Computed values

At the PBE+D3(BJ) level, hexagonal NbWS2Se2 in #187 (under biaxial strain of -1% in the (0001) plane) shows an average DOS within approximately ±0.2 eV of the Fermi level of 0.481 states/eV per atom, a strain energy per atom of 3.179 meV/atom and a ⟨σ_∥⟩ (tension positive) of -2.503 GPa.
At the LDA level, LaY in P-6m2 (at 4 GPa) shows an average DOS within approximately ±0.2 eV of the Fermi level of 1.448 states/eV per atom.
Experiment gives ZnTe (F-43m) a shear modulus of 23.4 GPa and a Young's modulus of 61 GPa (literature aggregate value). According to LDA, rock-salt ZnTe has an average DOS within approximately ±0.2 eV of the Fermi level of 0.462 states/eV per atom, an average Fermi velocity of 6.531 10⁵ m/s, a G_H of 27.13 GPa, a Hill Young's modulus E_H of 72.04 GPa, an elastic stiffness constant C11 of 131.8 GPa and an elastic stiffness constant C12 of 38.69 GPa.
At the WC level, tetragonal Ni3Cu4 in #139 shows an average DOS within approximately ±0.2 eV of the Fermi level of 0.891 states/eV per atom, a spin polarization near E_F of -39.52 % and a largest single-site spin moment (m_max) of 0.412 μB.